{"formula": "minyulite (KAl2(PO4)2F·4H2O)", "xc": "hybrid DFT (HSE06)", "calculated smallest direct gap [eV]": 7.05}
{"formula": "AsScTe", "sg": "#62", "xc": "HSE06, with r2SCAN's spin-orbit correction", "calculated energy gap of the cell's light-absorbing material [eV]": 0.47}
{"formula": "TiVGaC", "sg": "P63mc", "xc": "r2SCAN, at 300 K with vibrations", "V(300 K) from r2SCAN with phonon contributions [Å³/atom]": 12.71}
{"formula": "F", "sg": "#64", "xc": "r2SCAN+rVV10", "magnetization M [μ_B/atom]": 0.0}
{"formula": "Al2BeN4Si", "sg": "#31", "xc": "hybrid DFT (HSE06)", "E_f [eV per atom]": -1.4}
{"formula": "B8O", "sg": "#8", "xc": "diffusion Monte Carlo on cohesion (with LDA's fixed nodes, against r2SCAN)", "diffusion Monte Carlo correction to the cohesive energy [eV per atom]": -0.14}
{"formula": "titanium zinc boride Ti2ZnB2", "sg": "#65", "xc": "DFT (r2SCAN)", "modulus of rigidity (G) [GPa]": 152.5, "Young's modulus E [GPa]": 356}
{"formula": "CaSc2O4", "sg": "Pnma", "xc": "DFT (r2SCAN)", "volume [Å³/atom]": 12, "measured": "volume = 12.20 Å³/atom (diffraction)"}
{"formula": "CsSb5Te8", "sg": "#12", "case": "(40-1) surface plane", "xc": "r2SCAN+rVV10", "surface formation energy [J m-2]": 0.2}
{"formula": "neodymium iron boride NdFe4B4", "sg": "#86", "xc": "r2SCAN+DMFT at 600 K with a fixed double counting", "remark": "4f levels left out; 4f moments left out", "smaller of the magnetic-ion shares of the valence and conduction band edge states in DMFT, taken as 0 when no gap exists or a wide band sets it [%]": 0.00, "average long-lived magnetic moment of the Fe atoms from DMFT [μB]": 0.32}
{"formula": "La3SbN2", "sg": "Pmmn", "case": "(001) surface", "xc": "r2SCAN+rVV10", "vacuum work function [eV]": 2.5}
{"formula": "perovskite ErLaO3", "xc": "AMSET (on r2SCAN's bands)", "electron mobility in the cell [cm²/Vs]": 2.8, "hole mobility in the cell [cm²/Vs]": 2.1}
{"formula": "B2FeRh3Ru2Sc2", "sg": "#55", "xc": "DFT (r2SCAN)", "compression modulus [GPa]": 217}
{"formula": "silver zinc aluminum telluride AgZn2AlTe4", "sg": "#121", "xc": "an optimally tuned hybrid with spin-orbit coupling", "calculated bandgap energy [eV]": 2.2}
{"formula": "lithium nickel aluminum oxide LiNi3AlO5", "sg": "#12", "xc": "r2SCAN+DMFT at 600 K, paramagnetic", "maximum instantaneous local moment along a single axis (DMFT) [μB]": 1.92, "largest dynamically screened local magnetic moment along a single axis in the paramagnetic phase (DMFT) [μB]": 1.90, "DMFT band gap in the paramagnetic phase [eV]": 5.3}
{"formula": "rubidium tin oxide Rb2SnO2", "sg": "#19", "xc": "DFT (r2SCAN)", "volume [Å³/atom]": 24, "measured": "volume = 24.10 Å³/atom (diffraction)"}